Simulation summary

## CsCd<sub>4</sub>P<sub>3</sub> (11-20) surface in R-3m, t<sub>film</sub> = 10.9 Å
DFT-HSE06 results
electron affinity χ: 3.48 eV

## In<sub>2</sub>GaP<sub>3</sub> (100) surface in I-4m2, t<sub>film</sub> = 6.1 Å
HSE06@PBE results
electron affinity χ: 4.56 eV

## α-GeSe in Pnma, sheet, 4 layers
RPBE results
electron affinity χ: 3.49 eV
expt.: GeSe (Pnma): electron affinity 4.27 eV (ionisation energy less the band gap)

## PtPdSe<sub>4</sub> (010) surface in P2<sub>1</sub>/c, t<sub>film</sub> = 5.9 Å
DFT-PBE results
electron affinity χ: 4.24 eV

## GaAlAsSb (11-20) surface in P3m1, t<sub>film</sub> = 6.3 Å
DFT-PBEsol results
electron affinity χ: 4.60 eV

## 2H-ZnSe (10-10) surface, t<sub>film</sub> = 10.4 Å
DFT-PBEsol results
electron affinity χ: 3.95 eV
expt.: ZnSe (F-43m): electron affinity 4.09 eV (approximate value)

## InGa<sub>3</sub>As<sub>3</sub>Sb (010) surface in Cm, t<sub>film</sub> = 4.2 Å
WC results
electron affinity χ: 3.71 eV

## YScN<sub>2</sub> (110) surface in P4/mmm, t<sub>film</sub> = 11.7 Å
DFT-PBE results
electron affinity χ: 3.15 eV

## ordered HgS<sub>0.5</sub>Se<sub>0.5</sub> (11-20) surface in P3m1, t<sub>film</sub> = 4.3 Å
HSEsol results
electron affinity χ: 4.00 eV

## ilmenite-type MgGeO<sub>3</sub> (0001) surface in R-3, t<sub>film</sub> = 4.6 Å
DFT-r2SCAN results
electron affinity χ: 1.20 eV

## GaAlSb2 in R3m, (11-20) surface, 4.4 Å film
DFT-r2SCAN results
electron affinity χ: 3.80 eV

## cubic Na<sub>3</sub>SbS<sub>4</sub> (001) surface, t<sub>film</sub> = 14.2 Å
DFT (LDA) results
electron affinity χ: 4.32 eV

## HfO<sub>2</sub>, (001)-oriented film, thickness ~13 Å, Se replacing the outermost O atoms
HSE06@PBE results
electron affinity χ: 3.44 eV

## wurtzite HgS in P63mc, (10-10) surface, 14.4 Å film
r2SCAN+D4 results
electron affinity χ: 5.20 eV

## 4H-SiC in P63mc, (10-10) surface, 5.4 Å film, hydrogen-capped
DFT-PBE results
electron affinity χ: 1.95 eV

## Hg2SeTe in Pmc21, (110) surface, 7.8 Å film
DFT-PBEsol results
electron affinity χ: 4.46 eV

## BN, Si substituting for N in a sheet, 1 in 16
DFT-r2SCAN results
remark: doubtful
electron affinity χ: 4.18 eV

## GeS, nanosheet
HSE06@PBE results
electron affinity χ: 3.07 eV

## hexagonal CsCdBr<sub>3</sub> (10-10) surface, t<sub>film</sub> = 6.6 Å
DFT-r2SCAN results
electron affinity χ: 2.16 eV

## Hf<sub>2</sub>TiSe<sub>6</sub> in C2/m, nanosheet, 1-layer
DFT-r2SCAN results
electron affinity χ: 5.34 eV

## ordered Rb<sub>0.5</sub>Na<sub>0.5</sub>F (110) surface in P4/mmm, t<sub>film</sub> = 13.2 Å
DFT-PBEsol results
electron affinity χ: 1.00 eV

## B3 AlP (110) surface, t<sub>film</sub> = 15.5 Å
DFT-PBE results
electron affinity χ: 4.46 eV

## Ge2CrMoTe6, sheet
DFT-PBE results
electron affinity χ: 4.80 eV

## Hf<sub>3</sub>ZrN<sub>4</sub>Cl<sub>4</sub> in Cm, nanosheet, 1-layer
optB88-vdW results
electron affinity χ: 4.77 eV